DFT results

Q: What does SevenNet-l3i5 (machine-learned potential) give for the Zr-Mo-Mg compound Zr2MoMg (P4/mmm) (remark: doubtful: it relaxed to a cell whose proportions differ from the given one's by over 8%)?
A: The lowest optical-branch frequency at the BZ center (negative for an imaginary mode) is 103.2 1/cm.

Q: What does HSEsol give for ordered Sn1.25Si0.75Pb (P3m1) (on the lattice of Sn5Ge4Si3)?
A: The computed VBM–CBM gap is 0.00 eV.

Q: What does HSE06 hybrid DFT give for LiFeF6 (P312) (on the lattice of LiRuF6) (remark: doubtful: two programs disagree under PBEsol)?
A: The maximum local spin moment is 2.613 μ_B.

Q: What does OFR2 give for Nb2NiAl3 (P63/mmc)?
A: The DOS near EF (about ±0.4 eV) is 0.487 states/eV per atom.

Task: estimate the TM result for the rubidium potassium scandium fluoride RbKScF5 (Pmmm).
Answer: volume per atom 18.9 Å3/atom

Task: estimate the DFT (PBEsol) result for the scandium tin nitride Sc2SnN (Immm).
Answer: volume per atom 19.0 Å3/atom

Q: What does PBEsol+DMFT give for Cu2GeO4 (Fddd) (+2% biaxial strain in the (110) plane)?
A: The largest lasting magnetic moment of any d shell in the paramagnetic regime is 0.855 μ_B and the largest instantaneous d-electron local moment is 0.940 μ_B.

Q: What does DFT (PBEsol) give for the nickel tungsten oxide NiWO4 (P2/c) (+1.5% biaxial strain in the (010) plane, other dimensions held) (remark: not the ground state)?
A: The net magnetization is 0.33 μB per atom.

Task: estimate the SevenNet-l3i5 (machine-learned potential) result for LaCo2Ga5 (Immm).
Answer: volume per atom 17.1 Å3/atom

Q: What does r2SCAN meta-GGA give for Ga3AlP3N (Pmm2)?
A: The mixing energy relative to Ga3AlN4 and Ga3AlP4 in the Pmm2 structure is 113.0 meV/atom.

Task: estimate the DFT-LDA result for the Mn-Ag-Zn-In compound MnAgZnIn (P4mm) (-2.25% uniaxial strain along [110], other dimensions held).
Answer: ⟨vF⟩ 4.684 10⁵ m/s and maximum local spin moment 3.502 μ_B

Task: estimate the PET-MAD-S 1.6 (machine-learned potential) result for C6Si3TaZr2 (P3m1).
Answer: lowest optical-branch frequency at the BZ center (negative for an imaginary mode) 31.60 1/cm

Experiment gives YCo3B2 (P6/mmm) at ambient pressure a volume of 11.18 Å³/atom (diffraction).
Q: What does HSE06 hybrid DFT give for the yttrium cobalt boride YCo3B2 (P6/mmm) (at 15 GPa)?
A: The volume per atom is 9.9 Å3/atom.

Q: What does DFT (PBEsol) give for ordered Mg0.5Cd0.25Zn0.25Se (P-42m) (on the lattice of Mg2CdZnS4)?
A: The mean electronic dielectric constant ε∞ is 5.902, the long-wavelength refractive index n∞ averaged over polarisation directions is 2.429 and the linear birefringence (e-ray index minus o-ray index) is -0.029.

Q: What does DFT (PBEsol) give for the Ba-Zn-Ga-Al compound BaZnGa2Al (I-4m2) (-1% uniaxial strain along [001])?
A: The DOS near EF (about ±0.2 eV) is 0.341 states/eV per atom, the E(ε) − E(0) is 0.515 meV/atom and the uniaxial tensile stress (negative in compression) is -0.741 GPa.

Q: What does DFT (PBEsol) give for the sodium mercury tin sulfide Na2HgSnS4 (I-4)?
A: The elastic stiffness coefficient c33 is 26.38 GPa, the elastic stiffness coefficient c44 is 14.63 GPa, the highest phonon frequency at q = 0 for the cell used in the calculation is 339.7 1/cm, the ν (Hill average) is 0.378, the longitudinal wave velocity of the polycrystalline aggregate is 3.214 km s⁻¹ and the transverse sound velocity vt of the polycrystalline aggregate is 1.422 km s⁻¹.

Task: estimate the vdW-DF2 result for ordered In0.75Al0.25P0.75Sb0.25 (Pmm2).
Answer: lowest optical-branch frequency at the BZ center (negative for an imaginary mode) 55.06 1/cm

Task: estimate the PET-OMat-S (machine-learned potential) result for BaAu2Sn2 (P21/m).
Answer: bulk modulus 56 GPa

Task: estimate the HSE06 hybrid DFT result for Zr2Ir3Cd2 (R-3m) (+2.4% uniaxial strain along [1-100]).
Answer: lowest optical-branch frequency at the BZ center (negative for an imaginary mode) 72.60 1/cm

Task: estimate the DFT (PBEsol) result for BaSrZnMoO6 (F-43m).
Answer: volume per atom 12.8 Å3/atom

Q: What does v2-sregTM give for the W-Pt compound WPt2 (Immm) (at 12 GPa)?
A: The computed VBM–CBM gap is 0.00 eV.

Task: estimate the DFT (PBEsol) result for SrZn4Si3 (P4/mmm).
Answer: ΔHf -0.19 eV atom⁻¹

Task: estimate the DFT (PBEsol) result for Ca3Ag2Zn (P2/m).
Answer: volume per atom 23.9 Å3/atom

Q: What does DFT (PBEsol) give for B19 PtTi (Pmma)?
A: The lowest optical-branch frequency at the BZ center (negative for an imaginary mode) is 71.30 1/cm.

Task: estimate the rev-vdW-DF2 result for CsGaSe2 (C2) (remark: doubtful: it relaxed to a cell whose proportions differ from the given one's by over 8%).
Answer: volume per atom 36.4 Å3/atom

Task: estimate the TM result for ordered Hg0.25Mg0.75Se (Amm2).
Answer: ΔHf -0.96 eV atom⁻¹

Task: estimate the PET-OMAD-S (machine-learned potential) result for Pb3CdTe4 (Pmmm) (+1% biaxial strain in the (001) plane) (remark: without LO-TO splitting).
Answer: highest optical phonon frequency at Γ 112 1/cm

Q: What does r2SCAN meta-GGA give for ordered Na0.75Li0.25HSe (P1)?
A: The static relative permittivity is 4.8.

Task: estimate the r²SCAN+SOC result for the hafnium gallium nitride Hf2GaN (Cm).
Answer: volume per atom 15.4 Å3/atom

Task: estimate the vdW-DF3-opt1 result for the barium gallium tungsten oxide Ba3Ga2WO9 (P-3m1) (remark: doubtful).
Answer: hole effective mass mh* harmonically averaged over directions 1.251 mₑ

Q: What does r2SCAN meta-GGA give for the Ta-W compound TaW6 (R-3m)?
A: The DOS near EF (about ±0.2 eV) is 0.357 states/eV per atom.

Q: What does vdW-DF-cx give for ordered Ta0.2Nb0.8 (I4/mmm) (on the lattice of TaMo4)?
A: The DOS near EF (about ±0.2 eV) is 1.328 states/eV per atom.